{"formula": "GeSb2S4", "sg": "R3m", "xc": "r2SCAN+rVV10", "average volume per atom [A^3/atom]": 23.3}
{"formula": "Li2AuAgSn2", "sg": "P-6m2", "case": "+2% biaxial strain in the (0001) plane", "xc": "DFT-LDA", "average volume per atom [A^3/atom]": 18.9}
{"formula": "Li2Ga2Se3S", "sg": "Cm", "case": "+1% biaxial strain in the (001) plane", "xc": "PET-MAD-S 1.6 (machine-learned potential)", "average volume per atom [A^3/atom]": 22.6}
{"formula": "HfTi3Si8", "sg": "Amm2", "xc": "optB88-vdW", "average volume per atom [A^3/atom]": 15.3}
{"formula": "Co3PdSi4", "sg": "R3", "case": "at 8 GPa", "xc": "DFT (PBEsol)", "average volume per atom [A^3/atom]": 11.0}
{"formula": "Ag5NiSn2", "sg": "Pmm2", "case": "at 9 GPa", "xc": "vdW-DF2", "average volume per atom [A^3/atom]": 18.8}
{"formula": "Au2CuSn3", "sg": "R-3c", "case": "at 1.5 GPa", "xc": "PET-MAD-S 1.6 (machine-learned potential)", "average volume per atom [A^3/atom]": 21.2}
{"formula": "MgO", "sg": "Fm-3m", "case": "-2.4% biaxial strain in the (111) plane", "xc": "rigid-ion Morse (force field)", "average volume per atom [A^3/atom]": 9.2, "expt.": "unstrained MgO (Fm-3m): volume 9.35 Å³/atom (300 K, diffraction)"}
{"formula": "Mo3NiC2", "sg": "P63/mmc", "xc": "DFT (PBE)", "average volume per atom [A^3/atom]": 11.9}
{"formula": "B1 zinc oxide", "case": "+3% biaxial strain in the (001) plane", "xc": "PBE+D3(BJ)", "average volume per atom [A^3/atom]": 10.2, "expt.": "unstrained ZnO (P63mc): volume 11.90 Å³/atom (293 K, diffraction)"}
{"formula": "Sr2HfZrO6", "sg": "I4/m", "xc": "MACE-MPA-0 (machine-learned potential)", "average volume per atom [A^3/atom]": 14.2}
{"formula": "EuPbTi2O6", "sg": "I-42m", "xc": "DFT-LDA", "average volume per atom [A^3/atom]": 11.5}
{"formula": "TlBiSe2", "sg": "R-3m", "case": "+1% biaxial strain in the (0001) plane", "xc": "SevenNet-l3i5 (machine-learned potential)", "average volume per atom [A^3/atom]": 31.1}
{"formula": "MgZn2O3", "sg": "Cm", "case": "+1% biaxial strain in the (010) plane", "xc": "rigid-ion Morse (force field)", "average volume per atom [A^3/atom]": 11.9}
{"formula": "Zr3Si3N8", "sg": "P-6", "case": "+1.6% biaxial strain in the (0001) plane", "xc": "PET-MAD-S 1.6 (machine-learned potential)", "average volume per atom [A^3/atom]": 13.9}
{"formula": "Cd4SnS6", "sg": "Cc", "xc": "DFT (PBE)", "average volume per atom [A^3/atom]": 26.2}